DFT results

Crystal  Space group  Case  measured  Functional  Plasma frequency of the conduction electrons [eV]
zirconium nitride  P6$_3$/mmc  -  ZrN (Fm-3m): plasma energy 7.66 eV (film, 295 K, Drude-Lorentz fit to published optical spectra)  r²SCAN+rVV10, from the optical spectrum  4.67
Ca8MgNiPtCd  Imm2  wavelength: 633, thickness: 10  -  r²SCAN, from the optical spectrum  2.27